DFT results

1. YNiSi₃ (Cmmm): DFT-r2SCAN mean atomic volume 16.2 Å^3/atom [experiment: YNiSi3 (Amm2): volume = 16.59 Å³/atom (diffraction)]